DFT results

crystal & space group & system & method & remark & result & measured \\
\hline
hexagonal BaPdP & P6_3/mmc & - & DFT (PBEsol) & doubtful & density of states within about 0.2 eV of the Fermi level 0.643 states/eV per atom & - \\
trigonal Ta2Nb3TiC6 & P3m1 & - & DFT (PBEsol) & - & lowest optical phonon at the zone centre (negative if imaginary) 91.44 cm⁻¹; resistivity from phonons at 300 K (in the basal plane) 19.53 μΩ cm; resistivity from phonons at 300 K (along c) 20.11 μΩ cm; electron-phonon coupling constant λ 0.694; electrons' mean free path at 300 K 4.468 nm & - \\
monoclinic Ra2AsPH2 & Pm & - & DFT (r2SCAN) & - & density 5.526 g/cm³; mean distance to the nearest neighbour 1.986 Å; mean distance from As to its nearest neighbour 1.540 Å; mean distance from P to its nearest neighbour 1.442 Å & - \\
KRb2P & Fm-3m & - & DFT (PBEsol) & - & density 2.950 g/cm³; mean distance to the nearest neighbour 3.532 Å; lattice constant a 8.156 Å; mean distance from the Rb site to its 8 nearest neighbours 3.532 Å & - \\
emplectite (CuBiS2) & - & -2.4% [001] uniaxial strain & DFT (r2SCAN) & - & volume 22 Å³ per atom & unstrained CuBiS2 (Pnma): volume = 21.85 Å³/atom (diffraction) \\
hexagonal SrO & P6_3/mmc & - & DD-PBE0 & - & calculated smallest direct gap 5.471 eV & SrO (phase not stated): smallest direct gap = 5.79 eV (2 K, at X) \\
rhombohedral NbMoCN & R3m & lattice fixed to that of NbZrCN & DFT (r2SCAN) & - & density of states within about 0.2 eV of the Fermi level 0.433 states/eV per atom; mean Fermi velocity 4.711 10⁵ m/s & - \\
orthorhombic Si2SnGe & Fmm2 & - & DFT (r2SCAN) & - & volume 25 Å³ per atom & - \\
Ba4SbCl5 & Immm & - & MACE-MPA-0 (machine-learned potential) & - & volume 39 Å³ per atom & - \\
trigonal SrV2PdSe8 & P-3 & - & DFT (r2SCAN) & - & density 5.106 g/cm³; mean distance to the nearest neighbour 2.391 Å; lattice constant a 6.270 Å; lattice constant c 8.863 Å; mean distance from the Se site to its first shell of neighbours 2.385 Å & - \\
hexagonal BaAgP & P-6m2 & ε = -4.5% along [0001], all other strain components zero & hybrid DFT (HSE06) & - & calculated band gap 0.8 eV & - \\
Sr4HfPbO8 & P2/m & +6.75% shear strain between [001] and [010] & GW (G₀W₀@PBEsol) & - & calculated band gap 3.0 eV & - \\
trigonal Rb2LiIrBr6 & P-3m1 & - & rev-vdW-DF2 & without LO-TO splitting & highest zone-center phonon frequency 297 cm⁻¹ & - \\
tetragonal B2NP & P-4m2 & -1% biaxial strain parallel to (001) & B3LYP & - & calculated band gap 2.2 eV & - \\
orthorhombic ScNbO4 & Cmc2_1 & - & hybrid DFT (HSE06) & - & volume 13 Å³ per atom & - \\
Cd2PbS2Te & I-4m2 & - & DFT (LDA) & doubtful & hole mass (harmonic mean over directions) 0.568 m_e & - \\